Calculated properties

| Compound | Space group | Case | experimental value | Theory | Remark | Result |
|---|---|---|---|---|---|---|
| AlB2-type YB2 | P6/mmm | - | volume = 12.12 Å³/atom (diffraction) | DFT (PBE) | - | atomic volume 12.1 A^3/atom |
| MgZnTe2 | P3m1 | - | - | HSE06@PBE | - | calculated band-gap energy 2.14 eV |
| AsCa₂ | I4/mmm | - | - | DFT (LDA) | - | atomic volume 25.2 A^3/atom |
| ordered Mg₀.₅Cd₀.₅Se | P4̄m2 | - | - | PET-MAD-S 1.6 (machine-learned potential) | - | orientation-averaged phonon thermal conductivity at room temperature 8.745 W m⁻¹ K⁻¹; lattice thermal conductivity κ_⊥ (normal to c) at room temperature 9.440 W m⁻¹ K⁻¹; lattice thermal conductivity in the c direction at room temperature 7.354 W m⁻¹ K⁻¹; isotopically pure lattice thermal conductivity κ_pure at room temperature, averaged over x, y and z 9.138 W m⁻¹ K⁻¹ |
| AlCSiZr | P4/mmm | - | - | MACE-MPA-0 (machine-learned potential) | - | atomic volume 15.8 A^3/atom |
| GeMgSc | P6₃mc | same cell size and shape as ScAuGe | - | SCAN | - | density of states within about 0.2 eV of the Fermi energy 0.543 states/eV per atom |
| ordered AlP₀.₅As₀.₅ | P3m1 | +3.6% (0001) biaxial strain | - | GFN1-xTB (tight binding) | - | energy difference ΔE with respect to the unstrained lattice 23.56 meV/atom; mean in-plane stress (negative in compression) 4.548 GPa |
| GaHf₂ | I4/mcm | - | volume = 19.74 Å³/atom (diffraction) | DFT (LDA) | - | atomic volume 18.7 A^3/atom |
| Zn3Au | Fm-3m | - | Zn3Au (Pm-3n): volume = 15.43 Å³/atom (diffraction) | DFT (PBE) | - | atomic volume 15.6 A^3/atom |
| α-GeTe | R3m | -3% uniaxial strain along [1-100] | unstrained GeTe (R3m): shear modulus = 20 GPa (resonant ultrasound spectroscopy at room temperature), Young's modulus = 50.9 GPa (resonant ultrasound spectroscopy at room temperature), longitudinal speed of sound = 2.98 km/s (polycrystal, 300 K, resonant ultrasound); unstrained GeTe (rhombohedral, R3m): Poisson's ratio = 0.25 (ceramic, 300 K, derived from ultrasonic sound velocities) | DFT (PBEsol) | - | Hill-averaged shear modulus G_H 32.67 GPa; VRH Young's modulus 78.72 GPa; energy difference ΔE with respect to the unstrained lattice 5.896 meV/atom; σ (uniaxial, tension positive) -2.343 GPa; Voigt-Reuss-Hill Poisson ratio ν_VRH 0.205; polycrystalline longitudinal sound velocity 3.704 km/s |
| rock-salt strontium monosulfide | - | +1.2% (001) biaxial strain | - | DFT (PBE) | doubtful | electron effective mass 0.42 mₑ |
| cubic BAs | F-43m | +2.4% biaxial strain in the (110) plane, other dimensions held | unstrained BAs (F-43m): smallest direct gap = 4.12 eV (298 K, ellipsometry) | GFN1-xTB (tight binding) | - | calculated E_g (direct) 3.038 eV |